We ran DFT-r2SCAN on the (01-12) surface of BeHfN2 (P3m1, no. 156) and found that its surface energy is 1.45 J/m^2.
We ran r2SCAN+U on LaBiAl2Mo2O12 (Pc, no. 7) and found that its calculated VBM–CBM gap is 2.50 eV.
When TiSi15C16 (P3m1, no. 156) is calculated with r2SCAN with the gap of HSE06, with independent particles, the film k at 532 nm is 0.00 and the film refractive index at 532 nm is 2.75.
We ran DFT-r2SCAN on NaCu3S8 (R-3) and found that its polarised reflectance contrast ΔR at 633 nm is 28 points, its average interband ε_2 from 800 to 2500 nm is 16.5, its ⟨σ_abs⟩/V over the 700–1350 nm band for a small sphere in H₂O is 24.6 μm² per μm³ and its ⟨σ_abs⟩/V over the 400–700 nm band for a small sphere in H₂O is 14.9 μm² per μm³.
Measurements on CdSc2S4 (Fd-3m) find an optical gap of 2.3 eV (spinel, optical absorption) and a band gap of 2.3 eV (spinel). We ran DFT-HSE06 on CdSc2S4 (Fd-3m) and found that its calculated minimum vertical gap between the valence and conduction bands is 1.96 eV and its calculated band gap including spin-orbit coupling is 1.93 eV.
We ran DFT-r2SCAN on the (110) surface of MgSnSb2 (I-42d, no. 122) and found that its surface energy is 0.51 J/m^2.
When Ca2N (R-3m) is calculated with DFT-PBEsol, the electrical resistivity at 300 K is 11.1 uOhm cm.
When Cu3(BO3)2 (P6/m, no. 175) is calculated with r2SCAN+U (remark: the magnetic order is undecided), the largest site-resolved magnetic moment is 0.71 μB, the magnetisation μ_0M is 0.06 T and the energetic preference for ferromagnetism over the lowest-lying alternative ordering is -8 meV per magnetic atom.
When Zr2O (Pnnm) is calculated with isotropic Eliashberg theory in r2SCAN, the T_c (isotropic Migdal–Eliashberg) is 0.0 K.
When the (101) surface of HoScMg (Pnma, no. 62) is calculated with DFT-PBEsol, the WF is 3.36 eV.
We ran r2SCAN+rVV10 on In2BiTe (P4/mmm) and found that its rigidity modulus is 25 GPa and its Young's modulus of elasticity is 64 GPa.
When Pd2In2Ga (P-3m1) is calculated with DFT-r2SCAN, the intermediate principal plasma energy normalized to the largest is 1, the solar absorptance of a flat surface is 40 %, the visible light transmission (VLT) at 10 nm film thickness is 22 %, the localised surface plasmon Q factor (−ε_1/ε_2) for 633 nm light is 0.08, the reflectivity at 633 nm is 57 % and the polarised reflectance contrast ΔR at 633 nm is 6 points.
When KCaWReO8 (P2/c, no. 13) (temperature: 300) is calculated with DFT-HSE06, the largest principal value of the lattice thermal conductivity tensor at 300 K (HSE06, phonon BTE) is 1.19 W/(m K), the isotropic average of κ_l at 300 K in the absence of isotopic disorder (HSE06 Boltzmann transport calculation) is 0.91 W/(m K), the four-phonon scattering rate normalized to the total rate for heat-carrying phonons at 300 K (BTE at the HSE06 level) is 23.9 %, the phonon MFP at 50% of cumulative κ_L at 300 K from the HSE06 Boltzmann transport equation is 3.8 nm, the lattice contribution to the a-axis thermal conductivity at 300 K (HSE06 + BTE) is 1.11 W/(m K) and the lattice thermal conductivity along the b axis at 300 K from the Boltzmann transport equation with HSE06 is 0.54 W/(m K).
We ran DFT-r2SCAN on the (210) surface of Cs3Al3OSe5 (P-1, no. 2) and found that its surface energy is 0.19 J/m^2.
When L10 NiCu is calculated with r2SCAN, quasi-harmonic to first order, the average linear CTE at 300 K (r2SCAN) is 13.0 ppm/K, the mean linear CTE (300–1000 K, r2SCAN) is 14.0 ppm/K, the r2SCAN Grüneisen parameter γ at 300 K is 1.99 and the thermal pressure coefficient αK_T at 300 K calculated with r²SCAN is 7.21 MPa/K.
We ran r2SCAN, with HSE06's ε∞ on YMnNbO6 (Cm, no. 8) and found that its highest zone-centre vibrational frequency including the LO shift is 856 cm⁻¹ and its birefringence Δn at zero frequency is 1.18.
When the (11-23) surface of hexagonal RhB is calculated with DFT-r2SCAN, the WF is 4.90 eV.
We ran r2SCAN+rVV10 on the (001) surface of ZrTl3 (I4/mmm, no. 139) and found that its surface energy is 0.71 J/m^2.
We ran DFT-HSE06 on Sn(NH3)BrCl (P1) and found that its calculated minimum vertical gap between the valence and conduction bands is 3.74 eV.
When AgSi2P3 (Imm2) is calculated with DFT-HSE06, the calculated minimum vertical gap between the valence and conduction bands is 0.33 eV.
When ordered Sc0.5Ga0.5N (Pmc2_1, no. 26) is calculated with DFT-r2SCAN (remark: without LO-TO splitting), the highest phonon wavenumber at q = 0 (without LO–TO splitting) is 672 cm⁻¹.
When Y3BiMgSe3 (Pm-3m, no. 221) is calculated with r2SCAN+rVV10, the theoretical density is 5.95 g/cm^3, the decomposition energy (negative if stable) is 146 meV per atom, the atomisation energy per atom is 4.74 eV per atom and the N(E_F) is 0.35 per eV per atom.
When Sc3NbP4 (P6_3/mmc, no. 194) is calculated with DFT-PBEsol, the mean atomic volume is 17.3 Å3/atom.
In experiments on LiCrO2 (R-3m), the ordered moment is 2.68 μB (for Cr, give or take 0.13). When layered LiCrO2 (R-3m, no. 166) is calculated with r2SCAN+U, the largest site-resolved magnetic moment is 2.41 μB, the magnetisation μ_0M is 0.00 T and the energetic preference for ferromagnetism over the lowest-lying alternative ordering is -45 meV per magnetic atom.